[EAM (force field)] Au3Cu (R-3m), (11-20) surface, 8.5 Å film: surface energy σ = 1.5 J m⁻²
[MACE-MPA-0 (machine-learned potential)] monoclinic Hf4Zr3TiO4 (hafnium zirconium titanium oxide) (Cm, monoclinic): K0 = 172 GPa
[SevenNet-0 (machine-learned potential)] tetragonal Pd-Cu-In compound PdCu2In (P4/mmm, tetragonal), point defect Co_Cu, 1 out of 16: substitution energy = 0.7 eV
[r²SCAN] orthorhombic Ba2Zn4Ga3Ge (barium zinc gallium germanide) (C222, orthorhombic), point defect Al_Ga (5-fold site), 1 out of 9: substitution energy = 0.4 eV
[TM] monoclinic SrPO3F (strontium monofluorophosphate) (P21/c, monoclinic), neutral point defect V_O (site 2 of 3), 24-atom host supercell, chemical potentials taken from the elemental phases (remark: doubtful: it includes the strain energy of another functional's geometry): formation enthalpy = 4.3 eV
[rVV10] monoclinic ScSb5Se3Te6 (Cm, monoclinic), two-dimensional (2D) nanosheet, 2 layers thick: computed bandgap energy = 0.4 eV
[HSE] tetragonal GaTaO4 (gallium tantalate) (I41md, tetragonal), (100) facet, 9.8 Å thin film: EA = 5.0 eV
[r²SCAN+D3(BJ)] orthorhombic Rh-Pd-Ag compound RhPd14Ag (Amm2, orthorhombic), neutral point defect Ag_Pd (site 3 of 7), 48-site supercell: electronic DOS in a window of about ±0.4 eV centered on the Fermi energy = 1.243 states/eV per atom, DOS spin polarization near EF = -34.34 %, total spin magnetic moment of the cell = 19.39 Bohr magnetons, highest spin moment of any atom = 1.360 Bohr magnetons
[GGA-PBEsol] Gd2S3-type yttria: volume per atom = 13 A^3/atom; vs expt.: Y2O3 (Ia-3): volume 14.91 Å³/atom (diffraction)
[r²SCAN+D3(BJ)-ATM] MgZnO2 (C222), In substituting for Zn (site 2 of 2), 1 in 12: substitution energy = 1.3 eV
[GGA-PBEsol] monoclinic K16BC15 (P2, monoclinic): computed occupied-unoccupied gap = 0.876 eV
[GGA-PBEsol] triclinic Ta3VO10 (tantalum vanadium oxide) (P1, triclinic) (remark: doubtful): electron effective mass = 3.79 m_e
[r²SCAN] tetragonal La-Y-Al compound La6YAl (P4/mmm, tetragonal), neutral point defect V_La (next to 8 La and 4 Y), 32-site supercell: average outward breathing displacement of the defect's nearest neighbours = -0.053 angstrom, largest atomic shift in the host crystal = 0.172 angstrom
[GAM] cubic Fr2Se (francium selenide) (Fm-3m, cubic), (110) facet, 6.0 Å thin film: ionisation energy = 2.8 eV
[HSE] cubic Hg-Sn-Bi compound HgSnBi2 (Fm-3m, cubic), (110) facet, 13.5 Å thin film (remark: doubtful: it includes the strain energy of another functional's geometry): surface energy σ = 0.2 J m⁻²
[PBE0-1/3] monoclinic GaAl5P3As3 (Pm, monoclinic), neutral point defect V_As (site 1 of 3), 24-site supercell: computed occupied-unoccupied gap = 0.000 eV
[GGA-PBEsol] AcTlI (actinium thallium iodide), neutral point defect V_I in a sheet, 24-atom host supercell, chemical potentials taken from the elemental phases: formation enthalpy = 3.5 eV
[GGA-PBEsol] rhombohedral Sc-Ru-Rh-Sn compound Sc4RuRh2Sn (R-3m, rhombohedral), neutral point defect Sn_Sc (14-fold site), 32-atom host supercell, chemical potentials taken from the elemental phases: formation enthalpy = 0.5 eV
[r²SCAN] cubic Ti-Sn compound Ti3Sn (Pm-3m, cubic), point defect As_Ti, 1 out of 24: average bond length at the dopant site (12 nearest neighbors) = 2.902 angstrom, relative change in volume per atom = -0.430 %
[BEEF-vdW] orthorhombic Cu-Bi compound CuBi (Pmma, orthorhombic), two-dimensional (2D) nanosheet, 2 layers thick: computed bandgap energy = 0.0 eV; vs expt.: bulk CuBi (NiAs type, P63/mmc): band gap 0 eV (a metal, no gap)
[DFT-LDA] orthorhombic Cs2AgCuBr3Cl3 (Fmm2, orthorhombic) (remark: doubtful: it includes the strain energy of another functional's geometry): formation energy from the elements = -1.3 eV per atom
[DFT-LDA] orthorhombic In2GaAl2As5 (indium gallium aluminum arsenide) (Imm2, orthorhombic), (010) facet, 8.3 Å thin film: computed bandgap energy = 1.1 eV
[DFT-LDA] orthorhombic Sr-Mg-Rh compound SrMg2Rh (Cmcm, orthorhombic), (001) facet, 16.0 Å thin film: work function Φ = 3.4 eV
[vdW-DF2] PrRuSi2 (P21/m), (010) surface, 4.1 Å film: net magnetic moment μ = 0.6 μB per atom